DFT results

EAM (force field) predicts that L12 PtAu3 (Pm-3m) has an average volume per atom of 17.2 Å3/atom.
GGA-PBEsol gives BaCuAgO₂ (C2/c) an average volume per atom of 17.2 Å3/atom.
BLYP predicts that V3S4 (C2/m) has an average volume per atom of 16.9 Å3/atom. When it is measured, the volume is 15.62 Å³/atom (diffraction).
PET-OMat-S (machine-learned potential) predicts that Nb₈MnReMo₂ (C2/m) has an average volume per atom of 17.0 Å3/atom.